Simulation summary

crystal & space group & case & lab value & theory & result \\
\hline
Zr3Si3N8 & R3 & uniaxially strained by +0.5% along [0001] & - & PBE & mean atomic volume 12 A^3/atom \\
trigonal SbI3 & - & ε_biax = +2% in the (0001) plane & unstrained SbI3 (R-3): electronic permittivity 4.4 (along c), refractive index 2.78 (at 589 nm, 298 K) & PBE+D3(BJ) & softest optical mode frequency at q = 0 (negative if unstable) 35.54 1/cm; one-third of the trace of the high-frequency dielectric tensor 7.373; mean long-wavelength refractive index 2.715 \\
Pb3HfNb2O9 & Cmmm & ε_biax = -1% in the (001) plane & - & r2SCAN & DOS within ~0.4 eV of EF 0.304 states/eV per atom; E(ε) − E(0) 3.410 meV atom⁻¹; avg. in-plane stress (+ = tension) -4.031 GPa \\
RuNbN2 & R-3m & - & - & MACE-MPA-0 (machine-learned potential) & GH 39.07 GPa; VRH Young's modulus 111.9 GPa; C11 307.0 GPa; C12 260.3 GPa; C13 219.8 GPa; C33 473.1 GPa \\